Computed values

1. Pb2Li2STeF2 in P4mm: r2SCAN+rVV10 (remark: doubtful: two programs disagree under rev-vdW-DF2) c 9.204 Å, mean distance d_avg of the 4 nearest atoms from the Pb site 2.533 Å
2. n-decane (C10H22): rVV10 c 13.37 Å, density 1.017 g/cm3, mean distance to the closest neighbouring atom 1.102 Å [measured: a = 4.174, b = 4.724, c = 13.507 Å (150 K, on the paper's own axes)]